Simulation summary

Crystal  Symmetry  Method  E<sub>form</sub> [eV atom⁻¹]  measured
monoclinic Tl<sub>2</sub>Ag<sub>2</sub>TeS  P2<sub>1</sub>/m  r²SCAN+rVV10  -0.3  -
Mg3Sb2  Fdd2  DFT-r2SCAN  -0.5  Mg3Sb2 (α, P-3m1): formation enthalpy = -71.74 kcal/mol (298 K)
monoclinic ScGa<sub>2</sub>RhO<sub>6</sub>  Cm  DFT-r2SCAN  -2.2  -
monoclinic TlCu<sub>3</sub>S<sub>2</sub>  C2/m  DFT-r2SCAN  -0.3  formation enthalpy = -159 kJ/mol (298 K, EMF)
Bi8TiF6  C2/m  DFT-r2SCAN  -1.6  -
rhombohedral InAsSe<sub>3</sub>  R3m  r²SCAN+rVV10  -0.4  -
Ga4SiSe4  I-4  DFT-HSE06  -0.6  -
orthorhombic WNiB<sub>2</sub>  Pnma  DFT-r2SCAN  -0.3  -
alpha-Sb<sub>2</sub>O<sub>3</sub>  -  DFT-r2SCAN  -1.4  formation enthalpy = -1.469 eV/atom (cubic, 298 K)
trigonal Mg<sub>2</sub>Ti<sub>3</sub>O<sub>8</sub>  P31c  r²SCANh  -3.2  -
β-Pt<sub>2</sub>Si  -  DFT-r2SCAN  -0.6  Pt2Si (I4/mmm): formation enthalpy = -0.64 eV/atom (298.15 K, calorimetry)
rhombohedral Sb<sub>6</sub>Te<sub>13</sub>  R-3m  rev-vdW-DF2  -0.1  -
cubic BeRh<sub>2</sub>O<sub>4</sub>  Fd-3m  DFT-r2SCAN  -1.4  -
delafossite CuGaO<sub>2</sub>  -  r²SCAN+U  -1.6  -
CoSbS  Pca21  DFT-r2SCAN  -0.3  -
Mo4RuAl6B4  Immm  DFT-r2SCAN  -0.5  -
orthorhombic BaMn<sub>2</sub>NHTe<sub>2</sub>  Imm2  DFT-r2SCAN  -0.9  -
YRu2Ge2  I4/mmm  DFT-r2SCAN  -0.7  -
cubic Ta<sub>7</sub>CrFe<sub>8</sub>Sb<sub>8</sub>  F-43m  DFT-r2SCAN  -0.1  -
monoclinic Ta<sub>2</sub>Mo<sub>2</sub>C<sub>3</sub>  C2/m  DFT-r2SCAN  -0.4  -
cubic CdMnIn<sub>4</sub>O<sub>8</sub>  F-43m  r²SCAN+U  -1.9  -
tetragonal SrCu<sub>9</sub>Al<sub>4</sub>  I4/mcm  DFT-r2SCAN  -0.3  -
tetragonal Mn<sub>2</sub>MoGe  I4/mmm  r²SCAN+rVV10  -0.1  -
cubic Cs<sub>2</sub>In<sub>2</sub>O<sub>3</sub>  P2<sub>1</sub>3  r²SCAN+rVV10  -1.5  -